orthorhombic Zr3Co in Pnma | DFT (PBEsol) | volume 19.3 Å3/atom [experimental value: Zr3Co (Cmcm): volume = 19.83 Å³/atom (diffraction)]
monoclinic Na4CuMn5O10 in C2/m | DFT (r2SCAN) | volume 10.9 Å3/atom